Measurements on O2Te (P41212) find a volume of 14.66 Å³/atom (diffraction). When alpha-O$_{2}$Te is calculated with WC, the mean atomic volume is 14 Å^3/atom. When AgF$_{6}$Ru in P$\bar{3}$1c (pressure: 20 GPa) is calculated with SevenNet-0 (machine-learned potential), the mean atomic volume is 11 Å^3/atom. We ran PBEsol on Mg$_{4}$O$_{7}$Zn$_{3}$ in R3m (-1.5% equibiaxial strain in (11$\bar{2}$0)) and found that its mean atomic volume is 9 Å^3/atom. When Y3Sc3In2N8 in P2/m is calculated with PET-OMAD-S+D3(BJ) (machine-learned potential), the mean atomic volume is 12 Å^3/atom.